Simulation summary

wurtzite beryllium monoxide in No. 186 by PBE0@PBE -> computed smallest direct gap 10.21 eV [lab value: band gap = 10.5 eV (wurtzite, approximate value)]
rhombohedral dibismuth triselenide in No. 166, atomically thin sheet, layer number N = 1 by PBE+D3 -> computed smallest direct gap 1.279 eV [lab value: Bi2Se3 (tetradymite-type layered, R-3m): optical gap = 0.52 eV (few layers, film, 6 layers, optical absorption)]
orthorhombic germanium(II) sulfide by PBE0@PBE -> computed smallest direct gap 2.691 eV [lab value: smallest direct gap = 1.7 eV (single crystal, 20 K, photoreflectance)]
Si₃C in No. 156, (112̄0) surface plane, 6.7 Å slab by r²SCAN -> computed smallest direct gap 0.736 eV
rhombohedral tungsten(IV) sulfide, atomically thin sheet, layer number N = 1 by HSE06@PBE -> computed smallest direct gap 2.372 eV [lab value: bulk WS2 (3R, R3m): smallest direct gap = 2.06 eV (77 K, A exciton transition energy, exciton binding not added)]
ordered W₀.₅Mo₀.₅S₂ in No. 8 by PBE0@PBE -> computed smallest direct gap 2.764 eV [lab value: W0.5Mo0.5S2 (alloy, 2H, P63/mmc): smallest direct gap = 1.94 eV (80 K, reflectance spectroscopy)]
CuPt-ordered InP₀.₅As₀.₅ in No. 160, (112̄0) surface plane, 8.5 Å slab by HSE06@PBE -> computed smallest direct gap 1.602 eV
1T-hafnium(IV) sulfide, atomically thin sheet, layer number N = 1 by HSE06@PBE -> computed smallest direct gap 3.161 eV
2H-carborundum in No. 186, (101̄0) surface plane, slab thickness 10.7 Å, H-passivated by PBE0@PBE -> computed smallest direct gap 4.737 eV [lab value: bulk SiC (3C, F-43m): smallest direct gap = 6.0 eV (298 K)]
ilmenite cadmium metastannate, (0001) surface plane, 15.0 Å slab by PBE -> computed smallest direct gap 1.478 eV [lab value: bulk CdSnO3 (ilmenite, R-3): band gap = 3.07 eV]
rutile-type silicon(IV) oxide, (100) surface plane, 8.4 Å slab by PBEsol -> computed smallest direct gap 4.579 eV [lab value: bulk SiO2 (P42/mnm): optical gap = 8.75 eV (single crystal, 290 K, optical absorption threshold)]
α-GeSe in Pnma, sheet, 1 layer by GLLB-SC -> computed smallest direct gap 1.894 eV [lab value: GeSe (Pnma): smallest direct gap = 1.52 eV (nanostructure, 4 layers, diffuse reflectance)]
ordered W₀.₅Mo₀.₅Se₂ in No. 51, atomically thin sheet, 2 monolayers by HSE06@PBE -> computed smallest direct gap 1.816 eV [lab value: bulk W0.5Mo0.5Se2 (alloy, P63/mmc): smallest direct gap = 1.6 eV (80 K, reflectance)]
wurtzite gallium mononitride, (101̄0) surface plane, 11.2 Å slab by PBE0@PBE -> computed smallest direct gap 3.343 eV [lab value: bulk GaN (P63mc): band gap = 3.4 eV (bulk)]
SiSn in P63/mmc, (0001) surface, 20.7 Å film, hydrogen-capped by PBE+D3 -> computed smallest direct gap 0.501 eV
Ga5P4Sb in Imm2, (100) surface, 6.0 Å film by HSE06@PBE -> computed smallest direct gap 1.190 eV
wurtzite GaAs in P63mc by HSE06@PBE -> computed smallest direct gap 1.155 eV [lab value: GaAs (sphalerite, F-43m): band gap = 1.43 eV (at Γ)]
zinc silicon nitride (ZnSiN₂) in No. 156, (112̄0) surface plane, 7.7 Å slab by LDA -> computed smallest direct gap 1.074 eV
SnPtS₄ in No. 12 by HSE06@PBE -> computed smallest direct gap 1.853 eV
ordered Sc₀.₇₅Ga₀.₂₅N in No. 139, (100) surface plane, 11.2 Å slab by LDA -> computed smallest direct gap 0.817 eV
Y₂Si₃N₄O₃ melilite, (100) surface plane, 11.5 Å slab by WC -> computed smallest direct gap 1.655 eV
ordered W₀.₅Mo₀.₅Te₂ in No. 8 by rVV10 -> computed smallest direct gap 0.967 eV
ordered Hf₀.₅Ti₀.₅O₂ in No. 4, (001) surface plane, 10.1 Å slab by LDA -> computed smallest direct gap 2.564 eV
4H-stannic sulfide, atomically thin sheet, layer number N = 1 by PBEsol+D3 -> computed smallest direct gap 1.843 eV [lab value: bulk SnS2 (P-3m1): smallest direct gap = 2.88 eV (optical measurement)]